First-principles data

Ti₄Y₄Si₃Ge (space group I4mm) by DFT (PBEsol) => density of states within about 0.4 eV of the Fermi level 1.084 states/eV per atom
Hf₂ScLuGe₈ (space group Cm) by HSE06 hybrid DFT => density of states within about 0.4 eV of the Fermi level 0.243 states/eV per atom
L12 Ni₃V by SCAN+rVV10 => density of states within about 0.4 eV of the Fermi level 0.916 states/eV per atom, spin polarisation near the Fermi level 75.46 %, largest spin moment on one atom 1.084 μB
LaLuAg2Cu2Zn6 (space group Imm2) by rev-vdW-DF2 => density of states within about 0.4 eV of the Fermi level 0.455 states/eV per atom
PtPd₂Te₃Se₃ (space group R3) by WC => density of states within about 0.4 eV of the Fermi level 0.425 states/eV per atom, energy of mixing from PdTeSe and PtTeSe in the P3m1 structure 1.961 meV/atom
strontium disilicide (space group P-3m1) by HSE06 hybrid DFT => density of states within about 0.4 eV of the Fermi level 0.146 states/eV per atom
Pt₂RuFe (space group P4/mmm) by BEEF-vdW => density of states within about 0.4 eV of the Fermi level 1.118 states/eV per atom, spin polarisation near the Fermi level 3.71 %, largest spin moment on one atom 3.067 μB, energy of mixing from FePt and RuPt in the P4/mmm structure 30.53 meV/atom
InIr₃V₂ (space group P4/mmm) by mBEEF => density of states within about 0.4 eV of the Fermi level 0.833 states/eV per atom
Ti₆C₃N₂ (space group C2/m) by WC => density of states within about 0.4 eV of the Fermi level 0.354 states/eV per atom
Y6Pt3Al2Ga (space group C2) by optB86b-vdW => density of states within about 0.4 eV of the Fermi level 0.846 states/eV per atom
NiRh₂Al (space group P4/mmm) by HSE06 hybrid DFT (remark: doubtful: a missing or small moment may come from starting with too little spin, or none) => density of states within about 0.4 eV of the Fermi level 0.553 states/eV per atom, highest zone-centre vibration of the computed cell 354.5 cm⁻¹
SnAgCa (space group C2) by MS2 => density of states within about 0.4 eV of the Fermi level 0.324 states/eV per atom
Ga₂InAlN₂As₂ (space group Pm) by rMS-RPBEl => density of states within about 0.4 eV of the Fermi level 0.038 states/eV per atom
Sc₆Se₃Te₂O (space group C2/m) by DFT-LDA => density of states within about 0.4 eV of the Fermi level 0.584 states/eV per atom
V₃Hf₃C₅N (space group P4/mmm) by optB88-vdW => density of states within about 0.4 eV of the Fermi level 0.564 states/eV per atom, largest spin moment on one atom 0.494 μB
ruthenium metal by r2SCAN meta-GGA => density of states within about 0.4 eV of the Fermi level 0.798 states/eV per atom, shear modulus (Hill average) 205.3 GPa, Young's modulus (Hill average) 512.8 GPa, elastic constant C11 607.0 GPa, elastic constant C12 200.7 GPa, elastic constant C13 194.2 GPa; vs experiment: shear modulus = 172 GPa, Young's modulus = 414 GPa (annealed), C11 = 576.3 GPa (hexagonal, single crystal, 293 K, ultrasonic), C12 = 188 GPa, C13 = 168 GPa (hexagonal, single crystal, 298 K)
Zr2Mo (space group Fmmm) by DFT (PBEsol) => density of states within about 0.4 eV of the Fermi level 1.434 states/eV per atom, Drude plasma energy (mean over directions) 5.440 eV, resistivity times mean free path, ρλ (mean over directions) 6.521 10⁻¹⁶ Ω m²
Ge4AsP3 (space group I4mm) by DFT-LDA => density of states within about 0.4 eV of the Fermi level 0.233 states/eV per atom, energy of mixing from GeP and GeAs in the I4mm structure 10.2 meV/atom
GeSSe (space group Pmn2₁) by rev-vdW-DF2 => density of states within about 0.4 eV of the Fermi level 0.232 states/eV per atom, shear modulus (Hill average) 20.76 GPa, Young's modulus (Hill average) 52.78 GPa, Poisson's ratio (Hill average) 0.271
PdBaGe₃ (space group Fmm2) by DFT-LDA => density of states within about 0.4 eV of the Fermi level 0.343 states/eV per atom
Mg2RuIn3 (space group R-3m) by OFR2 => density of states within about 0.4 eV of the Fermi level 0.415 states/eV per atom
GaNi₂Ca₂ (space group C2/m) by r2SCAN meta-GGA => density of states within about 0.4 eV of the Fermi level 0.533 states/eV per atom
Ta₃CdB₈ (space group P6/mmm) by DFT (PBEsol) => density of states within about 0.4 eV of the Fermi level 0.259 states/eV per atom
gold (space group I4/mmm) by r2SCAN meta-GGA (remark: doubtful: it relaxed to a cell whose proportions differ from the given one's by over 8%) => density of states within about 0.4 eV of the Fermi level 0.266 states/eV per atom, Drude plasma energy (mean over directions) 9.212 eV, resistivity times mean free path, ρλ (mean over directions) 8.542 10⁻¹⁶ Ω m²; vs experiment: Au (Fm-3m): plasma energy = 9 eV (approximate, Drude plasma energy)
TaNiCo3Cu (space group R3m) by DFT (PBEsol) => density of states within about 0.4 eV of the Fermi level 1.202 states/eV per atom, spin polarisation near the Fermi level -48.93 %, shear modulus (Hill average) 104.2 GPa, Young's modulus (Hill average) 272.3 GPa, highest zone-centre vibration of the computed cell 439.9 cm⁻¹, largest spin moment on one atom 1.019 μB
Ni₃MnLu₂Ge₄ (space group C222) by r2SCAN meta-GGA (remark: doubtful: a missing or small moment may come from starting with too little spin, or none) => density of states within about 0.4 eV of the Fermi level 0.554 states/eV per atom, shear modulus (Hill average) 64.89 GPa, Young's modulus (Hill average) 168.2 GPa, highest zone-centre vibration of the computed cell 336.7 cm⁻¹, energy of mixing from LuMn2Ge2 and LuNi2Ge2 in the I4/mmm structure 67.05 meV/atom
CoNb (space group P4/mmm) by HSE06 hybrid DFT => density of states within about 0.4 eV of the Fermi level 0.801 states/eV per atom, highest zone-centre vibration of the computed cell 280.9 cm⁻¹
W3Te4 (space group P63/m), +1.5% uniaxial strain along [1-100] by SOGGA => density of states within about 0.4 eV of the Fermi level 0.564 states/eV per atom, energy relative to the unstrained cell 1.571 meV/atom, uniaxial stress, positive in tension 1.446 GPa
Sn₃Ga₃AuCu₂Zr₃ (space group P-1) by DFT (PBEsol) => density of states within about 0.4 eV of the Fermi level 0.384 states/eV per atom, shear modulus (Hill average) 51.20 GPa, Young's modulus (Hill average) 133.9 GPa, highest zone-centre vibration of the computed cell 236.3 cm⁻¹, energy of mixing from ZrAuGaSn and ZrCuGaSn in the Pmmm structure 5.362 meV/atom, Poisson's ratio (Hill average) 0.308
Sn₄Ge₇Si (space group P3m1) by vdW-DF-cx => density of states within about 0.4 eV of the Fermi level 0.155 states/eV per atom
PbAlCa₆O₂ (space group Fm-3m) by HSE06 hybrid DFT => density of states within about 0.4 eV of the Fermi level 0.437 states/eV per atom, highest zone-centre vibration of the computed cell 328.0 cm⁻¹, energy of mixing from Ca3AlO and Ca3PbO in the Pm-3m structure 16.62 meV/atom
Al₂ZrSr₂BaO₉ (space group P-3m1) by DFT (PBEsol) => density of states within about 0.4 eV of the Fermi level 0.632 states/eV per atom